Calculated properties

When Cd4Te3Se (space group P-43m) (on the lattice of Hg4Te3Se) is calculated with PBE0, the theoretical minimum vertical band gap is 2.032 eV.

When Ca2SeSO6 (space group Pmn2_1) (biaxial ε∥ = +3.6%, (001) plane) is calculated with PBE, the theoretical minimum vertical band gap is 4.276 eV.

When ScInAl$_{2}$N$_{4}$ (space group P3m1) (-1% biaxial strain in the (10-10) plane) is calculated with PBEsol, the theoretical minimum vertical band gap is 1.560 eV.

When Pb$_{2}$InNbO$_{6}$ (space group Amm2) (-2% biaxial strain in the (100) plane) is calculated with revPBE, the theoretical minimum vertical band gap is 2.994 eV.

We ran PBEsol0 on Sc3InN4 (space group Pmmm) (+3% shear strain between [100] and [010]) and found that its theoretical minimum vertical band gap is 2.388 eV.

When Ba$_{10}$As$_{5}$ClBr$_{4}$ (space group R-3m) is calculated with PBE, the theoretical minimum vertical band gap is 1.561 eV.

We ran GW (G0W0@PBE) on InS (space group P-6m2) and found that its theoretical minimum vertical band gap is 1.390 eV. As measured, InS (β, orthorhombic) has a smallest direct gap of 2.58 eV.

When SiGe (space group Cm) (+1.6% biaxial strain in the (010) plane, other dimensions held) is calculated with HSE06, the theoretical minimum vertical band gap is 1.591 eV.

We ran PBEsol on HgAlInO$_{2}$Se$_{2}$ (space group C2) and found that its theoretical minimum vertical band gap is 1.112 eV.

When CdZn$_{3}$S$_{4}$ (space group P3m1) (+1.6% uniaxial strain along [0001]) is calculated with RPBE, the theoretical minimum vertical band gap is 1.578 eV. In experiments on Cd0.25Zn0.75S (alloy, P63mc), the band gap is 3.2 eV (film, optical absorption).

When pyrite-type RuS2 (space group Pa-3) (-3% uniaxial strain along [111]) is calculated with HSE06@PBE, the theoretical minimum vertical band gap is 2.003 eV. Experiment gives unstrained RuS2 (Pa-3) a smallest direct gap of 1.85 eV.

We ran WC on cubic SrZrO$_{3}$ (at 5 GPa, started as Pm-3m) and found that its theoretical minimum vertical band gap is 3.602 eV.